[r2SCAN+rVV10] ZrSeS2 [P21/m]: density = 4.37 g/cm³, signed distance to the hull of all other phases (positive above) = 54 meV per atom, cohesive energy (E_coh) = 5.04 eV atom⁻¹
[r2SCAN meta-GGA] CsCuPTeSe2 [P2_1/c, monoclinic]: volume = 31.1 Å3/atom
[r2SCAN meta-GGA] Hf3NiGe3 [C2/m, monoclinic]: intraband plasma energy at the r2SCAN level = 2.44 eV, line resistivity at 8 nm linewidth and 300 K (square cross-section, r2SCAN) = 92.9 uOhm cm, r2SCAN electron-phonon resistivity at 77 K in the Ziman approximation = 13.01 uOhm cm, electron mean free time in the Drude model at 300 K = 10.8 fs, r2SCAN phonon-limited TCR at 300 K = 0.357 % per K, resistivity ratio of the least conductive to the most conductive direction at the r2SCAN level = 1.53
[Boltzmann equation in r2SCAN] Ga3AlO6 [R-3, rhombohedral]: r2SCAN BTE coherent share of κ_lat at 300 K = 5.51 %, κL anisotropy (max/min) at 300 K from the r²SCAN phonon BTE = 1.29, smallest eigenvalue of the κL tensor at 300 K (r2SCAN-BTE) = 11.45 W/(m K), r2SCAN Boltzmann-equation mean phonon linewidth relative to frequency at 300 K = 1.62 %, r2SCAN BTE lattice thermal conductivity at 300 K, averaged over x, y and z = 12.54 W/(m K), average lattice thermal conductivity at 300 K for a grain size of 20 nm (r2SCAN) = 4.1 W/(m K)
[r2SCAN+rVV10] Mo2C8O2NCl4 [Amm2, orthorhombic]: density = 3.30 g/cm³, signed distance to the hull of all other phases (positive above) = 74 meV per atom, cohesive energy (E_coh) = 5.92 eV atom⁻¹, DOS at the Fermi level = 0.27 per eV per atom
[r2SCAN meta-GGA] MnGaSi [I4/mmm, tetragonal]: formation energy per atom = -0.11 eV atom⁻¹
[Meep, on r2SCAN+rVV10 with the gap of HSE06] La7AcO8Te2Se2 [Amm2, orthorhombic]: WGP ER (λ = 193 nm) = 39.0 dB, WGP transmittance at 193 nm = 25 %
[DFT (PBEsol)] FeCo3Ni4 [P4/mmm, tetragonal]: average current spin polarisation with electron–phonon scattering alone = 89 %, maximum current spin polarization in any direction (electron–phonon scattering only) = 89 %, absolute value of the average spin polarisation of the phonon-limited current = 89 %, phonon-limited resistivity along the most conductive direction at 300 K = 1.95 uOhm cm
[r2SCAN meta-GGA] PbSnS2 [R-3m, rhombohedral]: formation energy per atom = -0.53 eV atom⁻¹
[vdW-DF-cx] Os2AlSi2 [I4/mmm, tetragonal]: formation energy per atom = -0.37 eV atom⁻¹
[r2SCAN meta-GGA] Cs2MgZn2Te4 [Ibam]: formation energy per atom = -0.99 eV atom⁻¹
[r2SCAN's bands fitted to HSE06's (with spin-orbit coupling)] Sr2HfSe4 [Pbam, orthorhombic], temperature: 900, bands: hse06, carriers: electrons, doping: 19: Eg of the adopted band structure in HSE06 with spin-orbit interaction = 1.74 eV
[r2SCAN+rVV10] B8AsP [R3m, rhombohedral], (01-12) surface plane (remark: may be polar): surface energy = 2.60 J m-2
[r2SCAN meta-GGA] KMn4GeAs2 [P4/mmm, tetragonal]: volume = 21.2 Å3/atom
[HSE06 hybrid DFT] NdCrOS2 [C2/m, monoclinic] (remark: 4f levels left out): calculated VBM–CBM gap = 1.20 eV
[HSE06 hybrid DFT] aluminum orthoniobate [I4_1md, tetragonal], temperature: 300: maximum directional lattice thermal conductivity κ_lat at T = 300 K (BTE with HSE06 force constants) = 7.00 W/(m K), average isotopically pure lattice thermal conductivity at 300 K (BTE, HSE06) = 6.69 W/(m K), four-phonon scattering fraction for heat-carrying phonons at 300 K (BTE, HSE06) = 10.8 %, HSE06 BTE mean free path Λ50 at 50% thermal conductivity accumulation at 300 K = 11.0 nm, 300 K lattice thermal conductivity (LTC) along a from the Peierls–Boltzmann equation using HSE06 = 7.00 W/(m K), κph,b (300 K, HSE06 BTE) = 7.00 W/(m K) [observed: AlNbO4 (C2/m): thermal conductivity = 2 W/(m K) (polycrystal, 90.6% dense, 298 K, laser flash with DSC heat capacity)]
[r2SCAN+rVV10] SnGeS4 [I-42m, tetragonal]: magnetic moment per atom = 0.00 Bohr magnetons per atom
[r2SCAN meta-GGA] Ca2GeSe4 [Pnma], (100) surface: E_vac − E_VBM = 5.90 eV
[r2SCAN meta-GGA] copper(II) niobate [I222, orthorhombic]: formation energy per atom = -2.39 eV atom⁻¹
[HSE06 hybrid DFT] Tl6Ge2O7 [P-3, trigonal]: assured electron Fermi-surface complexity factor Nv*K* at the HSE06 level = 1.1, assured HSE06 electron DOS effective mass = 0.44 m0, smallest HSE06 direct gap between the first and second conduction bands near the band edge (up to 5 eV) = 0.33 eV, average effective mass of the heavier carrier (HSE06) = 1.14 m0
[r2SCAN+rVV10] KAgSe2 [P4/mbm], (401) surface: surface energy = 0.38 J m-2
[r2SCAN+rVV10] rambergite (manganous sulfide), (21-30) surface plane: surface energy = 0.75 J m-2
[HSE06 hybrid DFT] Li4UO2N2 [Im-3m]: calculated minimum direct band gap = 1.78 eV, density = 5.13 g/cm³, signed distance to the hull of all other phases (positive above) = 146 meV per atom
[Boltzmann equation in r2SCAN+U] Ge2VO6 [P4_2/mnm, tetragonal], temperature: 300: mean relative phonon linewidth at 300 K (BTE, r2SCAN+U) = 1.08 %, κC/(κP + κC) at T = 300 K (r2SCAN+U phonon BTE) = 2.51 %